Crystal	Symmetry	Case	Theory	Remark	Result	measured
Ti$_4$TaAg$_3$Al$_2$	P4mm, tetragonal	lattice parameters set to Ti$_4$TaRu$_3$Al$_2$ values	DFT-PBEsol	-	calculated electronic band gap 0.00 eV	-
PbB$_2$SnO$_6$	R$\bar{3}$, rhombohedral	+1% uniaxial deformation along [0001]	DFT-HSE06	-	calculated lowest direct bandgap 5.564 eV	-
TaCo$_3$S$_4$	P$\bar{4}$3m, cubic	-	DFT-PBEsol	not the ground state; doubtful: the run may have ended in a false, metastable or unconverged electronic or spin state	mean atomic volume 18.0 Å3/atom	-
Li$_2$Ge$_4$Sb$_5$As	Cm, monoclinic	-	DFT-PBEsol	without LO-TO splitting	highest phonon wavenumber at q = 0 (without LO–TO splitting) 452 cm-1	-
L12 Fe$_3$Pt	-	ε$_{biax}$ = +1.2% in the (110) plane	DFT-PBEsol	-	net magnetic moment μ 2.06 μB per atom	unstrained Fe0.75Pt0.25 (Pm-3m): saturation moment per atom = 2.15 μB
RhAl$_3$S$_6$	R$\bar{3}$, rhombohedral	uniaxial [0001] strain of +1.6%, laterally clamped	DFT-PBEsol	-	lowest optical phonon frequency at Γ (imaginary shown as negative) 143.4 cm-1	-
NiCu$_3$	Pmmm, orthorhombic	-	vdW-DF	-	mean atomic volume 12.2 Å3/atom	-
TiVSi$_2$	P2/m, monoclinic	-	DFT-PBEsol	-	calculated electronic band gap 0.00 eV	-
AgScGa	P6$_3$/mmc, hexagonal	-	DFT-PBEsol	without LO-TO splitting	highest phonon wavenumber at q = 0 (without LO–TO splitting) 250 cm-1	-
CuAgCdGeS$_2$Te$_2$	C2, monoclinic	lattice parameters set to CuAgCdSiS$_2$Te$_2$ values	DFT-HSE06	-	calculated electronic band gap 0.79 eV	-
NaSrAlH6	F-43m	+3% shear strain between [001] and [110]	DFT-PBEsol	-	calculated electronic band gap 2.35 eV	-
LaScGa2	P4/mmm	+1% uniaxial strain along [001]	HISS	-	near-Fermi-level density of states (DOS, window half-width ≈ 0.2 eV) 0.431 states/eV per atom; average v$_F$ 5.348 10⁵ m/s	-